Calculations on Tl2CdGeSe4 in I-42m with r²SCAN+rVV10 yield a volume of 27 Å³/atom.
Calculations on CuHg₂GaS₄ in #121 with r²SCAN+rVV10 yield a volume of 22 Å³/atom.
With r²SCAN, we obtain for 4H-SnS2 in P63mc a volume of 24 Å³/atom.
With r²SCAN+rVV10, we obtain for Ga8SbAs7 in F-43m a volume of 23 Å³/atom.
Calculations on RbTb₂Ag₃Te₅ in #63 with r²SCAN+rVV10 yield a volume of 30 Å³/atom. Experimentally, it has a volume of 30.29 Å³/atom (293 K, diffraction).
Calculations on Cu₃Sn in #194 with r²SCAN+rVV10 yield a volume of 14 Å³/atom. Measurements on Cu3Sn (Cmcm) find a volume of 14.29 Å³/atom (293 K, diffraction).
With r²SCAN, we obtain for Cd2B2O5 in P-1 a volume of 12 Å³/atom. In experiments on it, the volume is 11.68 Å³/atom (293 K, diffraction).
Calculations on Ni₆SnSb in #25 with r²SCAN yield a volume of 13 Å³/atom.
Calculations on W₃Mo₅ in #25 with r²SCAN yield a volume of 16 Å³/atom.
With r²SCAN, we obtain for SrPbGeO5 in P-1 a volume of 14 Å³/atom.
Calculations on Bi₃O₂S₃ in #139 with r²SCAN+rVV10 yield a volume of 21 Å³/atom. As measured, it has a volume of 20.31 Å³/atom (diffraction).
Calculations on ScAlN₂ in #26 with r²SCAN+rVV10 yield a volume of 12 Å³/atom.
Calculations on Ca₃Nb₃B₁₂F in #189 (without spin polarization) with r²SCAN yield a volume of 11 Å³/atom.
Calculations on Pb₁₁MgSn₄Te₁₆ in #8 with HSEsol yield a volume of 32 Å³/atom.
With r²SCAN, we obtain for Fe₇Ni in #229 a volume of 12 Å³/atom.
With r²SCAN, we obtain for Nb5Cu4Si4 in I4/m a volume of 14 Å³/atom. In the lab, it shows a volume of 14.38 Å³/atom (diffraction).